Simulation summary

HfNi4Al3 in P4/mmm | PET-OMat-S (machine-learned potential) (remark: without LO-TO splitting) | highest-frequency Γ mode without LO–TO splitting 330 1/cm
orthorhombic barium peroxide in Cmcm | HSE (remark: doubtful: it relaxed to a cell whose proportions differ from the given one's by over 8%) | lowest zone-center optical phonon frequency (negative if imaginary) 93.60 1/cm
TaIrSi in F-43m, -1.5% biaxial strain in the (001) plane | GGA-PBEsol (remark: without LO-TO splitting) | highest-frequency Γ mode without LO–TO splitting 303 1/cm
4H-germanium in P6_3/mmc, uniaxial strain ε = -1.6% along [11-20] | GGA-PBEsol | energy relative to the unstrained structure 2.165 meV/atom | σ_uniaxial (tensile > 0) -1.905 GPa
trigonal SrBiAsO6 in P312 | LDA | average volume per atom 13.7 A^3/atom
tetragonal ordered Mg0.25Cd0.75Te in P-4m2, lattice parameters set to MgZn3Te4 values | HSE | computed E_gap 2.39 eV
trigonal barium disilicide in P-3m1 | r²SCAN | DOS within ~0.2 eV of EF 0.279 states/eV per atom | mean carrier speed at the Fermi energy 5.681 10⁵ m/s | intraband plasma frequency ωp (isotropic average) 3.328 eV | free-carrier plasma energy in the ab plane 3.554 eV | Drude plasma frequency for light polarized along c 2.820 eV | ρ0λ averaged over transport directions 29.71 10⁻¹⁶ Ω m²
wolframite nickel tungstate, biaxially strained by +1% in the (001) plane | SevenNet-0 (machine-learned potential) (remark: not the ground state; without LO-TO splitting) | highest-frequency Γ mode without LO–TO splitting 819 1/cm; vs lab value: unstrained NiWO4 (P2/c): highest zone-centre phonon 887 cm⁻¹ (powder, Raman scattering)
tetragonal TaNbN in P4/nmm | HISS+SOC | average volume per atom 12.9 A^3/atom
WPd2 in Immm | EAM (force field) | lowest zone-center optical phonon frequency (negative if imaginary) 83.17 1/cm
In2AlAs3 in Cmc21 | HSEsol | computed E_gap 1.09 eV
rhombohedral ordered Mg0.4Cd0.6Te in R3m, -3% biaxial strain parallel to (10-10), zero out-of-plane strain | DD-r²SCANH | computed direct gap Eg,dir 2.483 eV; vs lab value: Mg0.4Cd0.6Te (alloy, F-43m): band gap 2.35 eV (film, 5 K)
Cd2HgS2Te in P3m1 | GGA-PBEsol | E_form -0.37 eV atom⁻¹
trigonal Hf2SnZrSe8 in P3m1 | r²SCAN | orientationally averaged effective hole mass (harmonic average) 0.303 m₀
rhombohedral AgNaSn2Br6 in R3, lattice parameters set to AgNaSn2Cl6 values | HSE | average nearest-neighbor distance ⟨dNN⟩ 2.814 Å | average distance from the Br site to its 4 nearest neighbors 2.928 Å
monoclinic LaY3Rh4 in Cm | HSE12+SOC | DOS within ~0.4 eV of EF 0.272 states/eV per atom | excess enthalpy over a mechanical mixture of Cmcm LaRh and Cmcm YRh 7.545 meV/atom
famatinite Cu3SbS4 in I-42m, uniaxial strain ε = +1% along [100] | HSE | average volume per atom 19.8 A^3/atom; vs lab value: unstrained Cu3SbS4 (I-42m): volume 19.55 Å³/atom (diffraction)
Pb3Ta2O8 in R-3m, on the lattice of Ba3Ta2O8 | r²SCAN (remark: without LO-TO splitting) | highest-frequency Γ mode without LO–TO splitting 885 1/cm
orthorhombic Ta2Al3 in Fdd2 | GGA-PBEsol | DOS within ~0.2 eV of EF 0.585 states/eV per atom
monoclinic HfGe3O8 in P2/m | r²SCAN | average volume per atom 10.1 A^3/atom
tetragonal LaPdP in I4_1md | PBEsol+SOC | DOS within ~0.2 eV of EF 0.459 states/eV per atom
Ca3MgCdAl in I4/mmm | HSE | speed of sound (longitudinal, polycrystalline) 4.588 km/s | vt (polycrystal) 2.720 km/s | Debye temperature from elastic constants 293.6 K
trigonal ZrSn2O6 in P-31m | SevenNet-l3i5 (machine-learned potential) | average volume per atom 12.7 A^3/atom
tetragonal LaBi2O4Br in P4/mmm, uniaxial strain ε = +1.6% along [100] | vdW-DF3-opt1 | energy relative to the unstrained structure 1.636 meV/atom | σ_uniaxial (tensile > 0) 1.822 GPa
rhombohedral Ge5HfN8 in R-3m | GLLB-SC | orientationally averaged effective hole mass (harmonic average) 0.479 m₀
tetragonal BaHgGa2Al in I-4m2 | HSE | average volume per atom 23.7 A^3/atom
orthorhombic ScNi2Zn in Immm | r²SCAN+rVV10 (remark: doubtful: the average over energy may be far from the value at the Fermi level itself, and can even change the other way) | DOS within ~0.4 eV of EF 0.640 states/eV per atom
CaMg7O8 in P3m1 | r²SCAN (remark: without LO-TO splitting) | highest-frequency Γ mode without LO–TO splitting 590 1/cm
Be2Zn3CdSe2Te4 in C2 | r²SCAN | volumetric mass density 5.396 g/cc | average nearest-neighbor distance ⟨dNN⟩ 2.498 Å | a 5.867 Å | b-axis lattice constant 17.79 Å | unit-cell edge length c 5.867 Å | lattice angle β of the conventional cell 90.30 degrees
D019 MoCo3 in P6_3/mmc | EAM (force field) (remark: without LO-TO splitting) | highest-frequency Γ mode without LO–TO splitting 290 1/cm
chalcopyrite-type CuPN2, uniaxial strain ε = +0.75% along [110] | HSE | computed direct gap Eg,dir 3.689 eV
monoclinic Cu2CdGeSeTe3 in Cm, biaxially strained by +0.75% in the (001) plane | HSE | average volume per atom 27.6 A^3/atom